Simulation summary

With DFT (LDA), we obtain for ilmenite magnesium titanate an ω$_{max}$(Γ) with LO-TO splitting of 812 cm⁻¹. With r2SCANh, we obtain for antifluorite sodium sulfide (Fm$\bar{3}$m) a calculated minimum direct band gap of 3.65 eV. With r2SCANh, we obtain for sphalerite zinc selenide a total (electronic + ionic) dielectric constant of 9. In experiments on it, the static permittivity is 9.1 (clamped). With HSE06+D3, we obtain for CsCuZrS3 (Cmcm) a cell parameter a of 3.717 Å, a cell parameter along the b axis of 15.033 Å and a lattice parameter c of 9.703 Å. Measurements on CsCuZrS3 (Cmcm) find a = 3.781 Å (single crystal, 293 K, single-crystal X-ray diffraction, on the paper's own axes). Calculations on Pd$_{2}$ZrGa (Fm$\bar{3}$m) with r2SCAN0 yield a cell parameter a of 6.385 Å. In experiments on it, a = 6.375 Å (polycrystal, powder XRD). Calculations on α-ferric oxide (R$\bar{3}$c) with PBE0 yield a mean atomic volume of 10 Å3/atom. In the lab, it shows a volume of 10.09 Å³/atom (diffraction). Calculations on rock-salt yttrium monosulfide (Fm$\bar{3}$m) with BLYP yield a formation enthalpy of -2.0 eV per atom. With DFT-r2SCAN, we obtain for A15 V$_{3}$Ir a longitudinal velocity of sound of 6.40 km/s, a v$_{T}$ of 3.55 km/s and a Debye temp. of 493 K. In the lab, it shows a Debye temperature of 445 K (A15). Calculations on fcc rhodium with AM05 yield an elastic stiffness coefficient c$_{33}$ of 475 GPa, an elastic stiffness coefficient c$_{44}$ of 216 GPa and an elastic stiffness coefficient c$_{66}$ of 216 GPa. Experimentally, Rh (Fm-3m) has a C44 of 184 GPa (single crystal). With PBE0, we obtain for CaC2-type barium peroxide a calculated E$_{gap}$ of 4.5 eV. Calculations on MnP-type platinum silicide with MACE-MPA-0 (a learned potential that was trained on PBE), at its own relaxed structure and not DFT's yield a mean atomic volume of 15 Å3/atom. As measured, it has a volume of 14.79 Å³/atom (diffraction). Calculations on cesium hydroxide (Cmc2$_{1}$) with optB88-vdW yield a cell parameter a of 4.340 Å, a cell parameter along the b axis of 11.434 Å and a lattice parameter c of 4.441 Å. Calculations on cerium nitride (Fm$\bar{3}$m) with DFT-r2SCAN yield a cell parameter a of 5.080 Å. When it is measured, a = 5.018 Å (pure and stoichiometric). With vdW-DF-cx, we obtain for B1 potassium chloride a formation enthalpy of -2.1 eV per atom. When it is measured, the formation enthalpy is -436.7 kJ/mol (298 K, Kubaschewski thermochemical tables). Calculations on rhombohedral cesium germanium bromide with DFT-PBEsol yield a cell parameter a of 7.774 Å and a lattice parameter c of 9.673 Å. Experimentally, it has a = 7.899, c = 9.998 Å (powder X-ray diffraction). Calculations on TiAu2 (I4/mmm) with revPBE yield a spin moment per Ti atom of 0.52 Bohr magnetons. Calculations on LaVO4 (P21/c) with DFT-PBE (remark: the highest polar mode's) yield a TO phonon frequency at Γ of 851 cm⁻¹. With LAK, we obtain for V2GeC (P63/mmc) (remark: the same as without the splitting, since it is a metal in LAK) an ω$_{max}$(Γ) with LO-TO splitting of 661 cm⁻¹. Calculations on manganocolumbite (manganese niobate) with DFT (LDA) yield a total (electronic + ionic) dielectric constant of 30. Measurements on MnNb2O6 (Pbcn) find a static permittivity of 22.4 (ceramic, microwave frequency). Calculations on cubic perovskite KMnF3 (Pm-3m) with rVV10 yield a cell parameter a of 4.205 Å. Experimentally, it has a = 4.182 Å (cubic perovskite, X-ray diffraction). With r2SCAN+D4, we obtain for PrLuSe$_{3}$ (Cmcm) a cell parameter a of 4.025 Å, a cell parameter along the b axis of 13.060 Å and a lattice parameter c of 9.937 Å. In the lab, PrLuSe3 (Cmcm) shows a = 4.005, b = 12.996, c = 9.865 Å (single crystal, 193 K, single-crystal X-ray diffraction, on the paper's own axes). With MS2, we obtain for TbMnO3 (Pnma) (remark: in its own antiferromagnetic order; 4f moments left out) a magnetic moment per atom of 0.0 μ_B/atom. With BLYP, we obtain for rubidium iron molybdate (P$\bar{3}$m1) a cell parameter a of 5.800 Å and a lattice parameter c of 8.036 Å. Experimentally, it has a = 5.69, c = 7.48 Å. With revPBE, we obtain for Tl$_{2}$CdSnSe$_{4}$ (I$\bar{4}$2m) a cell parameter a of 8.459 Å and a lattice parameter c of 7.096 Å. In the lab, it shows a = 8.049, c = 6.857 Å (polycrystal, powder X-ray diffraction).